With r²SCAN, we obtain for orthorhombic titanium tin oxide TiSn3O8 in Pmm2 a K0 of 196 GPa.

Calculations on Ir8Ge7B in Pm with r²SCAN yield a K0 of 197 GPa.

With r2SCAN+rVV10, we obtain for tetragonal Ac3BaSbTe3 in P4/mmm a K0 of 49 GPa.

Calculations on triclinic nickel chromium oxide NiCr2O7 in P-1 with r2SCAN+U yield a K0 of 13 GPa.

Calculations on wurtzite CdSe in P63mc with r2SCAN+rVV10 yield a K0 of 54 GPa. When CdSe (P63mc) is measured, the bulk modulus is 53 GPa (wurtzite).

With r2SCAN+rVV10, we obtain for CsKO in P213 a K0 of 23 GPa.

With r²SCAN, we obtain for monoclinic Ca2CsHfNb2O10Rb in P2_1 a K0 of 64 GPa.

With r²SCAN, we obtain for cubic Ti-Ru compound TiRu3 in Pm-3m a K0 of 268 GPa.

Calculations on tetragonal Sr-Ag-Ga compound SrAgGa6 in P4/mmm with r²SCAN yield a K0 of 62 GPa.

With r²SCAN, we obtain for tetragonal potassium aluminum silicide KAlSi in P4/nmm a K0 of 27 GPa.

Calculations on rhombohedral zirconium tantalum carbide ZrTaC2 in R-3m with PBEsol yield a K0 of 290 GPa.

With r²SCAN, we obtain for RaPtSi in P213 a K0 of 77 GPa.

Calculations on TlMgI3 in Pnma with r²SCAN yield a K0 of 17 GPa.

Calculations on rhombohedral AgO3Te in R-3 with r²SCAN yield a K0 of 158 GPa.

Calculations on tetragonal Pt-Zn-Al compound Pt2ZnAl in P4/mmm with r2SCAN+rVV10 yield a K0 of 206 GPa.

With r²SCAN, we obtain for tetragonal rubidium magnesium arsenide RbMgAs in P4/nmm a K0 of 27 GPa.